First-principles data

formula	space group	system	functional	remark	result	experiment
HfSnSSe3	P3m1	-	GW (G₀W₀@LDA)	-	calculated band-gap energy 0.71 eV	-
TiHfSr2O6	P4/mmm, No. 123	-	LAK	doubtful: it includes the strain energy of another functional's geometry	ΔH_f -3.62 eV atom⁻¹	-
WCr3Al2C2	P3m1	-	PET-OMat-S (machine-learned potential)	-	ΔH_f -0.16 eV atom⁻¹	-
hcp Zn	P63/mmc	-	GGA-PBEsol	-	atomic volume 14.2 Å³/atom	volume 15.21 Å³/atom (diffraction)
L12 MnNi3	-	-	GGA-PBEsol	-	elastic stiffness c44 147.7 GPa; maximum local spin moment 3.060 μ_B; ν_VRH 0.277; polycrystalline longitudinal sound velocity 6.216 km s⁻¹; isotropic aggregate V_S 3.453 km s⁻¹; Debye temperature derived from elastic moduli 518.6 K	ordered moment 3.2 μB (for Mn, ordered alloy)
CdMg5O6	C2/m, No. 12	-	GGA-PBE	-	calculated E_g^dir 2.770 eV	-
Al4GaAs5	R3m, No. 160	(11-20) in-plane biaxial strain of -0.5%	GGA-PBEsol	-	E_strained − E_unstrained 0.570 meV per atom; average in-plane stress (σ_xx + σ_yy)/2 (tensile > 0) -0.755 GPa	-
Cu3Co	P-6m2, No. 187	-	MACE-MPA-0 (machine-learned potential)	-	elastic stiffness c44 43.81 GPa; ν_VRH 0.335; polycrystalline longitudinal sound velocity 4.812 km s⁻¹; isotropic aggregate V_S 2.396 km s⁻¹; Debye temperature derived from elastic moduli 352.8 K	-